Calculated properties

formula, space group, experiment, functional, remark, highest-frequency Γ mode without LO–TO splitting [cm^-1]
RbN3, "P4/mmm, no. 123", RbN3 (I4/mcm): highest zone-centre phonon 2008 cm⁻¹ (infrared), PBEsol, without LO-TO splitting, 2159